First-principles data

compound  symmetry  case  theory  remark  result  measured
intermetallic TiTaMo2  P4mm  -  PBEsol  -  unit-cell edge length a 3.141 angstrom; unit cell dimension c 6.465 angstrom; density 10.95 g/cc; ⟨dNN⟩ 2.716 angstrom  -
lanthanum yttrium oxide  P3m1  external pressure of 1.5 GPa  PBEsol  -  unit-cell edge length a 3.771 angstrom; unit cell dimension c 5.871 angstrom; density 6.335 g/cc; ⟨dNN⟩ 2.302 angstrom; shortest bond length from Y to its first coordination sphere 2.198 angstrom; largest Y–ligand distance in the first coordination shell 2.222 angstrom  -
L12 Ni3Ge  -  external pressure of 12 GPa  PBEsol  -  unit-cell edge length a 3.468 angstrom; density 9.901 g/cc; ⟨dNN⟩ 2.452 angstrom; shortest bond length from Ni to its first coordination sphere 2.452 angstrom; largest Ni–ligand distance in the first coordination shell 2.452 angstrom; change in cell volume -4.759 %  Ni3Ge (Cu3Au type, Pm-3m) at ambient pressure: a = 3.556 Å
D019 Ni3Zr  P6_3/mmc  -  PBEsol  -  unit-cell edge length a 5.237 angstrom; unit cell dimension c 4.251 angstrom; density 8.791 g/cc; ⟨dNN⟩ 2.493 angstrom  a = 5.327, c = 4.321 Å (diffraction), density = 8.3 g/cm³
La2O2Te  I4/mmm  +4.5% biaxial strain in the (001) plane  PBEsol  -  unit-cell edge length a 4.266 angstrom; unit cell dimension c 12.47 angstrom; density 6.403 g/cc; ⟨dNN⟩ 2.643 angstrom; shortest bond length from La to its first coordination sphere 2.396 angstrom; largest La–ligand distance in the first coordination shell 2.396 angstrom  unstrained La2O2Te (tetragonal, I4/mmm): a = 4.12, c = 13.1 Å
yttrium cobalt boride (YCo3B2)  P6/mmm  -  PBEsol  -  unit-cell edge length a 4.944 angstrom; unit cell dimension c 2.981 angstrom; density 7.563 g/cc; ⟨dNN⟩ 2.195 angstrom; mean interatomic distance between yttrium and its 20 nearest neighbouring atoms 2.886 angstrom  a = 5.02, c = 3.027 Å (polycrystal, X-ray diffraction)
wurtzite zinc oxide  P6_3mc  external pressure of 6 GPa  PBEsol  -  unit-cell edge length a 3.191 angstrom; unit cell dimension c 5.151 angstrom; density 5.949 g/cc; ⟨dNN⟩ 1.945 angstrom; shortest bond length from Zn to its first coordination sphere 1.945 angstrom; largest Zn–ligand distance in the first coordination shell 1.952 angstrom  ZnO (wurtzite, P63mc) at ambient pressure: a = 3.249, c = 5.207 Å (298 K, natural zincite); ZnO (zincite, P63mc) at ambient pressure: density = 5.6 g/cm³
alpha-calcium fluoride  -  -  PBEsol  -  unit-cell edge length a 5.427 angstrom; density 3.245 g/cc; ⟨dNN⟩ 2.350 angstrom; shortest bond length from Ca to its first coordination sphere 2.350 angstrom; largest Ca–ligand distance in the first coordination shell 2.350 angstrom  a = 5.463 Å (fluorite type), density = 3.2 g/cm³ (fluorite, colorless)
TaVC  P3m1  -  PBEsol  -  unit-cell edge length a 2.995 angstrom; unit cell dimension c 4.699 angstrom; density 11.09 g/cc; ⟨dNN⟩ 2.077 angstrom  -
indium gallium nitride (InGaN2)  R-3m  +2% [0001] uniaxial strain  PBEsol  -  unit-cell edge length a 3.122 angstrom; unit cell dimension c 15.74 angstrom; density 7.971 g/cc; ⟨dNN⟩ 2.195 angstrom; shortest bond length from In to its first coordination sphere 2.303 angstrom; largest In–ligand distance in the first coordination shell 2.303 angstrom  -
osmium dioxide  P4_2/mnm  -  PBEsol  -  unit-cell edge length a 4.455 angstrom; unit cell dimension c 3.180 angstrom; density 11.69 g/cc; ⟨dNN⟩ 1.946 angstrom; shortest bond length from Os to its first coordination sphere 1.946 angstrom; largest Os–ligand distance in the first coordination shell 1.995 angstrom  a = 4.51, c = 3.19 Å (tetragonal), density = 11.37 g/cm³ (tetragonal, 294 K)
AlB2-type zirconium diboride  -  -  PBEsol  -  unit-cell edge length a 3.155 angstrom; unit cell dimension c 3.510 angstrom; density 6.191 g/cc; ⟨dNN⟩ 2.058 angstrom; mean interatomic distance between zirconium and its 12 nearest neighbouring atoms 2.530 angstrom  a = 3.167, c = 3.531 Å (AlB2-type hexagonal (C32), ceramic, X-ray diffraction), density = 6.17 g/cm³ (298 K)
SnS2  I-42d  -  PBEsol  doubtful  unit-cell edge length a 5.739 angstrom  -
indium gallium arsenide (InGa3As4)  P-4m2  -  PBEsol  -  unit-cell edge length a 4.073 angstrom; unit cell dimension c 11.57 angstrom; density 5.395 g/cc; ⟨dNN⟩ 2.480 angstrom  -
Al2InNAs2  I-4m2  -  PBEsol  -  unit-cell edge length a 3.842 angstrom; unit cell dimension c 15.42 angstrom; density 4.854 g/cc; ⟨dNN⟩ 2.254 angstrom  -
wurtzite ZnTe  P63mc  -2.4% biaxial strain in the (0001) plane  PBEsol  -  unit-cell edge length a 4.178 angstrom; unit cell dimension c 7.142 angstrom; density 5.937 g/cc; ⟨dNN⟩ 2.593 angstrom; shortest bond length from Te to its first coordination sphere 2.593 angstrom; largest Te–ligand distance in the first coordination shell 2.620 angstrom  unstrained ZnTe (F-43m): density = 5.6 g/cm³; unstrained ZnTe (P63mc): a = 4.27, c = 6.99 Å (diffraction)